DFT results

In experiments on AgBaBi (P63/mmc), the volume is 32.39 Å³/atom (diffraction). Within DFT (PBEsol), AgBaBi in P-6m2, No. 187 is found to have a volume of 32.7 Å3/atom.
In the lab, unstrained Ga4GeO8 (C2/m) shows a volume of 10.84 Å³/atom (diffraction). Within GFN1-xTB (tight binding), α-Ga4GeO8 in C2/m, No. 12 ((010) plane strained biaxially by -1%) is found to have a volume of 11.4 Å3/atom.
Within PET-MAD-S 1.6+D3(BJ) (machine-learned potential), Sb4S2TeSeI4 in Pm, No. 6 is found to have a volume of 32.0 Å3/atom.
InCu2AuSn2 in I4mm, No. 107 (in the AgCu2AuSn2 lattice) was studied in DFT (PBEsol), where its calculated band gap equals 0.00 eV.
Sr2TiPbO6 in P4/mmm was studied in r2SCAN meta-GGA (remark: without LO-TO splitting), where its maximum zone-center phonon frequency (no LO-TO splitting) equals 774 cm-1.
Within PET-MAD-S 1.6 (machine-learned potential), CuAu-ordered InGaSb2 in P-4m2, No. 115 is found to have an enthalpy of formation of -0.22 eV atom⁻¹.
Within DFT (PBEsol), Mo5Cr2 in Fmmm, No. 69 ((001) plane strained biaxially by +1%) is found to have a volume of 14.4 Å3/atom.
Cu2BiSbO4 in P21/m, No. 11 was studied in SevenNet-0+D3(BJ) (machine-learned potential), where its lowest optical phonon frequency at Γ (imaginary shown as negative) equals -33.72 cm-1.
Within TPSS, CdSnSi2O6 in C2/c, No. 15 ((001) plane strained biaxially by -1.2%) is found to have a calculated band gap of 3.16 eV.
SnPtS4 in P-3m1, No. 164 (in the SnPtSe4 lattice) was studied in rVV10, where its calculated smallest direct gap equals 0.868 eV.
Within r2SCAN meta-GGA, HfTiIr2Si4 in Pm, No. 6 (-3% [010] uniaxial strain, lateral dimensions fixed) is found to have a calculated band gap of 0.00 eV.
RbLaTiO4 in I4mm, No. 107 was studied in SevenNet-l3i5 (machine-learned potential), where its enthalpy of formation equals -2.87 eV atom⁻¹.
Within r2SCAN meta-GGA, Pr2TiAlO6 in R-3, No. 148 is found to have a highest spin moment of any atom of 2.141 μ_B.
Within MACE-MPA-0 (machine-learned potential), Mn2SiMoO7 in Cm, No. 8 (remark: without LO-TO splitting) is found to have a maximum zone-center phonon frequency (no LO-TO splitting) of 909 cm-1.
BiAlO3 in R-3c, No. 167 (under 2.5 GPa) was studied in HSEsol, where its calculated smallest direct gap equals 3.630 eV.
Pt4S3Se5 in P3m1 (-2.4% biaxial strain in the (0001) plane, other dimensions held) was studied in PBE+D3(BJ), where its average nearest-neighbour interatomic distance equals 2.445 Å, its shortest S nearest-neighbour distance equals 2.406 Å and its maximum first-shell bond length around sulfur equals 2.408 Å.
Ti3Ta3Al2C4 in P3m1, No. 156 was studied in SevenNet-l3i5 (machine-learned potential), where its elastic modulus C44 equals 79.47 GPa, its polycrystalline Poisson's ratio ν (Hill average) equals 0.296, its longitudinal wave velocity of the polycrystalline aggregate equals 6.009 km s⁻¹, its aggregate shear-wave velocity VS equals 3.235 km s⁻¹ and its elastic-constant Debye temperature TD equals 455.6 K.
MnGeO4 in Cmmm (on the lattice of MnSnO4) was studied in LDA+U (remark: doubtful), where its N(E) within ~0.2 eV of EF equals 0.063 states/eV per atom and its spin polarization near the Fermi level equals 42.09 %.
Within PET-OMat-S (machine-learned potential), MgLa2WO6 in R-3 (+2.4% biaxial strain in the (11-20) plane) is found to have a volume of 13.3 Å3/atom.
Experiment gives unstrained MoN (P63mc) a volume of 10.01 Å³/atom (diffraction). Within PET-OMAD-S (machine-learned potential), MoN in P63/mmc, No. 194 ((0001) plane strained biaxially by +2%) is found to have a volume of 10.1 Å3/atom.
WN in P63/mmc, No. 194 (+1.5% uniaxial deformation along [1-100]) was studied in SevenNet-0 (machine-learned potential), where its ΔE vs. the undeformed cell equals 2.275 meV atom⁻¹ and its stress along the uniaxial loading direction (positive for tension) equals 4.698 GPa.
Within DFT (PBEsol), MgZnAs2O7 in C2, No. 5 (ordered, space group C2, 33% unlike pairs) is found to have a directionally averaged hole effective mass (harmonic mean) of 3.422 m_0.
Within r2SCAN meta-GGA, VMoO5 in P4/n, No. 85 ([001]–[110] shear strain: +2.4%) is found to have a net magnetic moment μ of 0.14 μB per atom.
Within PET-OMat-S (machine-learned potential), NiCdGe8 in C222 is found to have a volume of 19.0 Å3/atom.
HfSn2N4 in Pm, No. 6 was studied in PET-OMat-S (machine-learned potential), where its volume equals 16.6 Å3/atom.
Within Stillinger-Weber (force field), Cd3STe2 in Cm, No. 8 ((001) plane strained biaxially by -1.2%) is found to have a ΔE vs. the undeformed cell of 2.522 meV atom⁻¹ and a mean in-plane normal stress in the tension-positive convention of -1.105 GPa.
rock-salt TiN in Fm-3m was studied in SevenNet-0 (machine-learned potential) (remark: without LO-TO splitting), where its maximum zone-center phonon frequency (no LO-TO splitting) equals 491 cm-1.
Measurements on unstrained Cu2O (Pn-3m) find a highest zone-centre phonon of 79 meV (Γ4- (Γ15-) mode). Cu2O in Pn-3m, No. 224 ((001) plane strained biaxially by +1.6%) was studied in RPBE (remark: without LO-TO splitting), where its maximum zone-center phonon frequency (no LO-TO splitting) equals 580 cm-1.
SbGaN2 in P3m1, No. 156 was studied in HSE06 hybrid DFT, where its calculated smallest direct gap equals 0.936 eV.
In the lab, unstrained Li2ZrO3 (C2/c) shows a smallest direct gap of 5.5 eV (powder, UV-vis diffuse reflectance). monoclinic Li2ZrO3 in C2/c (+3% biaxial strain in the (001) plane) was studied in GLLB-SC, where its calculated band gap equals 7.06 eV.
Measurements on unstrained CuBr (F-43m) find a highest zone-centre phonon of 135 cm⁻¹ (77 K, inelastic neutron scattering). γ-CuBr in F-43m, No. 216 (under biaxial strain of +3% in the (001) plane, other dimensions fixed) was studied in rev-vdW-DF2 (remark: without LO-TO splitting), where its maximum zone-center phonon frequency (no LO-TO splitting) equals 108 cm-1.
Within PET-MAD-S 1.6 (machine-learned potential), SrCaSn2O6 in Fm-3m, No. 225 (under 7.5 GPa) is found to have a volume of 12.7 Å3/atom.